Simulation summary

| Formula | Space group | System | Theory | Remark | Result | observed |
|---|---|---|---|---|---|---|
| monoclinic AlGaInLuO₆ | Cm | +1.2% uniaxial strain along [010] | PBEsol | doubtful | hole mass (harmonic mean over directions) 2.198 m_e | - |
| cubic SnNbPb₂O₆ | Fm3̄m | - | PW91 | - | density of states within about 0.2 eV of the Fermi level 0.421 states/eV per atom | - |
| orthorhombic SbSBr | Pnma | - | HSE06@PBE | - | calculated smallest direct gap 2.544 eV | optical gap 2.2 eV (approximate, light absorption) |
| orthorhombic InYPb₂Se₅ | Cmc2₁ | - | r2SCAN | - | calculated band gap 1.68 eV | - |
| tetragonal AlAuO₂ | I4mm | at 8 GPa | rev-vdW-DF2+U | - | density of states within about 0.2 eV of the Fermi level 0.424 states/eV per atom; mean Fermi velocity 3.077 10⁵ m/s | - |
| orthorhombic Ru₂AlKO₆ | Imm2 | +1% biaxial strain in the (001) plane | r2SCAN | - | volume 10.9 Å³ per atom | - |
| tetragonal Al₂Ga₂PSb₃ | P4̄m2 | - | HSE06 | - | calculated smallest direct gap 1.384 eV | - |
| W2Se3S | Cm | +2.4% biaxial strain in the (001) plane | PET-OMAD-S+D3(BJ) (machine-learned potential) | - | energy relative to the unstrained cell 17.16 meV/atom; mean in-plane stress, positive in tension 6.026 GPa | - |
| rhombohedral Bi | R3̄m | +1.5% biaxial strain in the (0001) plane, other dimensions held | PET-MAD-S 1.6 (machine-learned potential) | - | lowest optical phonon at the zone centre (negative if imaginary) 82.46 cm⁻¹ | - |
| hexagonal AgK₅Se₃ | P6̄2m | - | r2SCAN | doubtful | hole mass (harmonic mean over directions) 4.374 m_e | - |
| rhombohedral FeZnYO₄ | R3m | - | r2SCAN | doubtful: it includes the strain energy of another functional's geometry | energy of formation -2.41 eV per atom | - |
| CuGaO2 | P4mm | - | PBE+D3(BJ) | - | volume 12.3 Å³ per atom | CuGaO2 (R-3m): volume 11.32 Å³/atom (diffraction) |